Q: What does r²SCAN give for monoclinic TiFeNa2O4 (P2/m) (remark: the magnetic order is undecided)?
A: The highest magnetic moment on any atom is 3.55 Bohr magnetons, the saturation magnetisation μ_0M_s is 0.00 T and the energy gain of the FM state over the most stable alternative spin configuration is 0.0 meV per magnetic atom.

Task: estimate the r²SCAN+U result for rhombohedral FeCa4O5 (R-3m) (remark: the magnetic order is undecided).
Answer: highest magnetic moment on any atom 3.54 Bohr magnetons and saturation magnetisation μ_0M_s 0.00 T

Q: What does r²SCAN give for VFe4Al8 (I4/mmm)?
A: The highest magnetic moment on any atom is 2.39 Bohr magnetons, the saturation magnetisation μ_0M_s is 0.30 T, the absolute spin polarisation at the Fermi level is 29 % and the energy gain of the FM state over the most stable alternative spin configuration is -101 meV per magnetic atom.

Task: estimate the r²SCAN+U result for tetragonal MnO (manganese monoxide) (I-4m2).
Answer: highest magnetic moment on any atom 3.99 Bohr magnetons, saturation magnetisation μ_0M_s 0.00 T and energy gain of the FM state over the most stable alternative spin configuration -178.1 meV per magnetic atom
In experiments on MnO (Fm-3m), the ordered moment is 4.58 μB (for Mn).

Q: What does r²SCAN+U give for Sr5La2Mn2O10 (R-3m)?
A: The highest magnetic moment on any atom is 4.13 Bohr magnetons, the saturation magnetisation μ_0M_s is 0.00 T and the energy gain of the FM state over the most stable alternative spin configuration is -68 meV per magnetic atom.

Task: estimate the r²SCAN result for Ca3IrO6 (P21/c).
Answer: highest magnetic moment on any atom 1.17 Bohr magnetons, saturation magnetisation μ_0M_s 0.00 T and energy gain of the FM state over the most stable alternative spin configuration -35 meV per magnetic atom

Q: What does r²SCAN+U give for monoclinic Co2OF3 (P21)?
A: The highest magnetic moment on any atom is 2.81 Bohr magnetons, the saturation magnetisation μ_0M_s is 0.00 T and the energy gain of the FM state over the most stable alternative spin configuration is -118 meV per magnetic atom.

Q: What does r²SCAN give for M-type gadolinium orthotantalate?
A: The highest magnetic moment on any atom is 6.87 Bohr magnetons, the saturation magnetisation μ_0M_s is 0.00 T and the energy gain of the FM state over the most stable alternative spin configuration is -1 meV per magnetic atom.
As measured, GdTaO4 (C2/c) has a saturation moment per atom of 1.147 μB (powder, saturating magnetisation at 2 K and 9 T).